Computed values

Calculations on SnGeSeTe (Pm, #6) (P = 1.5 GPa) with rev-vdW-DF2 yield an a-axis lattice constant of 4.482 Å, a lattice parameter b of 4.139 Å, a cell parameter along the c axis of 11.45 Å, a crystal density of 6.221 g cm⁻³, a mean nearest-neighbour distance of 2.723 Å and a minimum first-shell coordination distance d_min of Ge of 2.533 Å.
Calculations on ordered WS0.5Se1.5 (P-3m1, #164) (ordered, space group P-3m1, 20% unlike pairs) with PBE+D3(BJ) yield a heat of formation of -0.66 eV atom⁻¹.
With r2SCAN meta-GGA, we obtain for Sn2Sc2Se5 (Cm, #8) a Sc-site bond length averaged over the 6 nearest neighbours of 2.785 Å.
Calculations on Ti2Mo2SeTe7 (P3m1, #156) (biaxially strained by -1.6% in the (0001) plane) with rev-vdW-DF2 yield an atomic volume of 25.3 Å³/atom.
Calculations on Pd3Nb2Se8 (Pbam, #55) (-1.2% axial strain in the [100] direction) with PET-OMat-S+D3(BJ) (machine-learned potential) yield an atomic volume of 21.5 Å³/atom.
When unstrained TiO2 (P42/mnm) is measured, the shear modulus is 111.6 GPa (Hill average of measured elastic constants) and the C13 is 147 GPa (single crystal, 300 K). When unstrained TiO2 (rutile, P42/mnm) is measured, the Young's modulus is 283 GPa (ceramic), the C11 is 273 GPa (single crystal, 293 K), the C12 is 177 GPa (298 K) and the C33 is 460 GPa (single crystal). With DFT-LDA, we obtain for TiO2 (P42/mnm, #136) (with the lattice vectors of SnO2) a shear modulus (VRH average) of 81.11 GPa, a Young's modulus (Voigt–Reuss–Hill average) of 191.2 GPa, a C11 of 151.1 GPa, a C12 of 34.66 GPa, a C13 of 83.79 GPa and a C33 of 247.9 GPa.
Calculations on ordered WSe0.5Te1.5 (P-6m2, #187) (ordered, space group P3m1, 0% unlike pairs) with r2SCAN meta-GGA yield a calculated bandgap of 0.26 eV.
Calculations on KYIn2As2 (Pmm2, #25) (P = 3 GPa) with GGA-PBE yield an atomic volume of 26.6 Å³/atom.
Calculations on CrB-type YSi (Cmcm, #63) (biaxially strained by +1.2% in the (100) plane) with DFT-LDA yield a DOS within ~0.2 eV of EF of 0.572 states/eV per atom and a Fermi-surface average of vF of 4.121 10⁵ m/s.
With PET-OMat-S (machine-learned potential), we obtain for Zr2TiN3 (P2/m, #10) an atomic volume of 11.4 Å³/atom.
With DFT-LDA, we obtain for ordered AlP0.25As0.75 (Cm, #8) (with the lattice vectors of Ga4PAs3) (remark: doubtful) an effective mass of electrons of 0.33 mₑ.
In experiments on FeNi (alloy, Fm-3m), the ordered moment is 2.6 μB (for Fe, neutron diffuse scattering). With WC, we obtain for FeNi (R-3m, #166) a DOS within ~0.2 eV of EF of 0.843 states/eV per atom, a Fermi-surface average of vF of 3.618 10⁵ m/s, a DOS spin polarization near EF of -57.60 % and a highest spin moment of any atom of 2.488 μ_B.
With r2SCAN meta-GGA, we obtain for CoNi2Si6 (P-3m1) (+4.5% shear strain between [1-100] and [0001]) a DOS within ~0.2 eV of EF of 0.176 states/eV per atom.
With GGA-PBEsol, we obtain for LaYLu2O6 (Pm, #6) an effective mass of electrons of 0.55 mₑ.
Calculations on TaMo2N3 (P-3m1, #164) (biaxially strained by +0.75% in the (10-10) plane) with GGA-PBEsol yield a cell parameter along the c axis of 17.23 Å, a crystal density of 11.31 g cm⁻³, a mean nearest-neighbour distance of 2.179 Å, a minimum first-shell coordination distance d_min of Ta of 2.197 Å, a longest Ta–neighbour distance in the first coordination sphere of 2.204 Å and a strain component in the direction normal to (10-10) of -0.607 %.
Calculations on CoVOF5 (P31, #144) with PBE+U yield an a-axis lattice constant of 5.316 Å and a cell parameter along the c axis of 13.40 Å.
Calculations on PbSrNb2O6 (P4/mmm, #123) (biaxially strained by +2.4% in the (001) plane) with PET-OMAD-S (machine-learned potential) yield an atomic volume of 13.6 Å³/atom.
Measurements on unstrained CsBr (Pm-3m) find a band gap of 7.3 eV. With HSE06@PBE, we obtain for CsBr (Fm-3m) (on the lattice of CsCl) a calculated minimum vertical band gap of 5.907 eV.
Measurements on LaAlO3 (R-3c) find a band gap of 5.6 eV (single crystal, optical measurement). With GGA-PBEsol, we obtain for cubic LaAlO3 (Pm-3m, #221) a calculated minimum vertical band gap of 3.558 eV.
Calculations on K2TeBrF6 (Fm-3m, #225) (P = 4 GPa) with SCAN yield a DOS within ~0.2 eV of EF of 0.314 states/eV per atom.
With GGA-PBE, we obtain for TiSiO4 (I-4, #82) an atomic volume of 20.9 Å³/atom.
With PET-MAD-S 1.6 (machine-learned potential), we obtain for a two-dimensional crystal of Sb2SeTe2 (remark: without LO-TO splitting) a top zone-centre optical mode of 198 cm⁻¹.
Calculations on Nb2GaC MAX phase (with the lattice vectors of Nb2AlC) with GGA-PBEsol yield a DOS within ~0.2 eV of EF of 0.438 states/eV per atom.
Calculations on a two-dimensional crystal of VWS2Se2 (with the lattice vectors of NbWS2Se2) with GGA-PBEsol yield a mean nearest-neighbour distance of 2.410 Å, a separation of the outermost nuclei along the surface normal of 3.087 Å and a V-site bond length averaged over the 6 nearest neighbours of 2.428 Å.
Calculations on Ba2ZrSnO6 (Fm-3m, #225) (+2.4% shear deformation between [001] and [110]) with rev-vdW-DF2 (remark: doubtful) yield an effective mass of electrons of 0.46 mₑ.
With GGA-PBEsol, we obtain for Ba2LiInO4 (P4/mmm, #123) a heat of formation of -2.11 eV atom⁻¹.
Calculations on cubic SrTiO3 (Pm-3m, #221) (uniaxial [110] strain of +2%, laterally clamped) with rigid-ion Morse (force field) yield a strain-induced change in total energy of 4.553 meV atom⁻¹ and a uniaxial stress (tension positive) of 5.910 GPa.
With PBE+D3(BJ), we obtain for TaSSe (P2/m) an atomic volume of 20.3 Å³/atom.
Calculations on In2Ga5As7 (R3m) (-1% biaxial strain in the (0001) plane) with GFN1-xTB (tight binding) yield a strain-induced change in total energy of 1.692 meV atom⁻¹ and an average in-plane stress (tensile positive) of -1.128 GPa.
Calculations on ordered Ge0.25Si0.75 (P-4m2, #115) (biaxially strained by +3% in the (100) plane) with GGA-PBEsol yield a strain-induced change in total energy of 21.89 meV atom⁻¹ and an average in-plane stress (tensile positive) of 5.431 GPa.
In experiments on unstrained MgS (rock salt, Fm-3m), the static permittivity is 11. Calculations on MgS (P63mc) (+2% biaxial strain in the (0001) plane) with r2SCAN meta-GGA yield an ε(0) of 6.5.
Experimentally, ZnS (R3m) has a volume of 19.85 Å³/atom (15-layer polytype, diffraction). Calculations on 15R-ZnS (R3m, #160) with GGA-PBE yield an atomic volume of 20.2 Å³/atom.